First-principles data

Calculations on Ca2Hg3Si in #166 with SevenNet-0 (machine-learned potential) yield a mean atomic volume of 24.3 Å³ per atom.
With GFN1-xTB (tight binding), we obtain for GaAl2PAs2 in #156 (ε_[0001] = -0.75%, uniaxial) a mean atomic volume of 22.0 Å³ per atom.
Calculations on hexagonal potassium antimonide (4 GPa) with vdW-DF2 yield a mean atomic volume of 36.5 Å³ per atom. In experiments on K3Sb (P63/mmc) at ambient pressure, the volume is 42.02 Å³/atom (diffraction).
Calculations on NiSi in P63/mmc (started as wurtzite) with MACE-MPA-0 (machine-learned potential) yield a mean atomic volume of 15.5 Å³ per atom. Measurements on NiSi (Pnma) find a volume of 12.10 Å³/atom (diffraction).
With optB88-vdW, we obtain for CdI2-type platinum diselenide (-2% biaxial strain parallel to (0001)) (remark: doubtful: it relaxed to a cell whose proportions differ from the given one's by over 8%) a mean atomic volume of 22.2 Å³ per atom. In the lab, unstrained PtSe2 (P-3m1) shows a volume of 20.18 Å³/atom (diffraction).
Calculations on CsCl-type PdIn (3 GPa) with DFT (PBEsol) yield a mean atomic volume of 16.8 Å³ per atom.
With DFT (PBEsol), we obtain for HfP2S6 in #43 a mean atomic volume of 27.1 Å³ per atom.
Calculations on Sr3PbTi2O9 in P-3m1 with MACE-MPA-0 (machine-learned potential) yield a mean atomic volume of 13.3 Å³ per atom.
With WC, we obtain for rocksalt lead selenide a mean atomic volume of 28.3 Å³ per atom. Experiment gives PbSe (Fm-3m) a volume of 28.67 Å³/atom (298 K, diffraction).
With rev-vdW-DF2, we obtain for GeO (germanium monoxide) in #57 a mean atomic volume of 15.2 Å³ per atom.
With DFT (PBE), we obtain for CsCl-type RuSi in Pm-3m a mean atomic volume of 12.7 Å³ per atom.
With revPBE, we obtain for AlSb (aluminum antimonide) in #63 (ε_[010] = +3%, uniaxial) a mean atomic volume of 25.5 Å³ per atom. When unstrained AlSb (F-43m) is measured, the volume is 28.86 Å³/atom (diffraction).